Computed values

With PBE+D3(BJ), we obtain for PbHgTe₂ (R3m, #160) a calculated smallest direct gap of 0.702 eV.
With hybrid DFT (HSE06), we obtain for the (110) surface of MgZnO2 (P4/mmm) (17.0 Å film) a calculated smallest direct gap of 4.406 eV. Experimentally, MgZnO2 (alloy, P63mc) has a band gap of 4.5 eV (film).
With DFT (r2SCAN), we obtain for the (11-20) facet of Ga₂NP (R3m, #160) (thickness t = 7.0 Å) a calculated smallest direct gap of 1.349 eV.
With DFT-LDA, we obtain for boron nitride (P-6m2, #187) a calculated smallest direct gap of 4.354 eV. When BN (hexagonal (layered), P63/mmc) is measured, the smallest direct gap is 6.42 eV (film, 300 K, photocurrent excitation spectroscopy).
Calculations on a 2D sheet of Mo₂S₃Se (C2/m, #12) (thickness of 3 layers) with HSE06@PBE yield a calculated smallest direct gap of 1.965 eV.
Calculations on the (110) facet of zincblende zinc(II) selenide (F-43m, #216) (thickness t = 12.0 Å) with HSE06@PBE yield a calculated smallest direct gap of 2.743 eV. Measurements on bulk ZnSe (F-43m) find a band gap of 2.6 eV (300 K).
Calculations on the (10-10) facet of HgZnSe₂ (P6₃mc, #186) (thickness t = 3.6 Å) with hybrid DFT (HSE06) yield a calculated smallest direct gap of 1.866 eV.
With DFT (PBE), we obtain for the (100) surface of matlockite-type BaFI (P4/nmm) (11.5 Å film) a calculated smallest direct gap of 4.058 eV.
Calculations on carbon (Fd-3m, #227) with DFT (r2SCAN) yield a calculated smallest direct gap of 5.859 eV. Measurements on it find a smallest direct gap of 7.02 eV (diamond, single crystal, 295 K, type IIb, optical).
Calculations on Al₃As₂Sb (P3m1, #156) with vdW-DF2 yield a calculated smallest direct gap of 0.860 eV.
Calculations on GeTiO₄ (P-42₁m, #113) with rSCAN yield a calculated smallest direct gap of 1.891 eV.
With PBE+D3(BJ), we obtain for the (11-20) facet of RbLaO₂ (R-3m, #166) (thickness t = 7.5 Å) a calculated smallest direct gap of 2.074 eV.
Calculations on a film with its surfaces parallel to the (10-10) planes of gallium(III) nitride (thickness ~8 Å, B replacing the outermost Ga atoms) with DFT (PBE) yield a calculated smallest direct gap of 2.143 eV.
With GLLB-SC, we obtain for GaAlN₂ (P3m1, #156) a calculated smallest direct gap of 4.576 eV.
With HSE06@PBE, we obtain for wurtzite GaAs (P63mc) a calculated smallest direct gap of 1.116 eV. As measured, GaAs (cubic, F-43m) has a band gap of 1.4 eV (298 K).
With HSE06@PBE, we obtain for the (010) facet of GaAl₂As₃ (Imm2, #44) (thickness t = 18.1 Å) a calculated smallest direct gap of 2.222 eV.
With DFT (PBE), we obtain for the (110) facet of cubic cadmium(II) telluride (thickness t = 11.7 Å) a calculated smallest direct gap of 1.257 eV. Experimentally, bulk CdTe (zinc blende, F-43m) has a band gap of 1.47 eV (298 K).
Calculations on a 2D sheet of SnZnSe₂ (R3m, #160) (1 monolayer) with PBE0@PBE yield a calculated smallest direct gap of 2.932 eV.
Calculations on a sheet of In4TeSeS2 (Pm) (1 layer) with HSE06@PBE yield a calculated smallest direct gap of 1.885 eV.
Calculations on the (100) facet of beta-gallia (C2/m, #12) (thickness t = 17.9 Å) with HSE06@PBE yield a calculated smallest direct gap of 3.981 eV. As measured, bulk Ga2O3 (β, C2/m) has a smallest direct gap of 4.9 eV (ARPES).
With RPBE, we obtain for the (010) facet of Nb₂AsP (Imm2, #44) (thickness t = 3.4 Å) (remark: doubtful: the gap is so narrow that the bands may be crossed or inverted) a calculated smallest direct gap of 0.074 eV.
Calculations on the (110) surface of chalcopyrite CdGeAs2 (I-42d) (8.4 Å film) with HSEsol yield a calculated smallest direct gap of 1.431 eV. In experiments on bulk CdGeAs2 (I-42d), the band gap is 0.53 eV.
Calculations on the (10-10) facet of InAlO₃ (P6₃/mmc, #194) (thickness t = 11.3 Å) with HSE06@PBE yield a calculated smallest direct gap of 3.002 eV.
With hybrid DFT (HSE06), we obtain for a sheet of TiPBr (P3m1) (3 layers) a calculated smallest direct gap of 0.865 eV.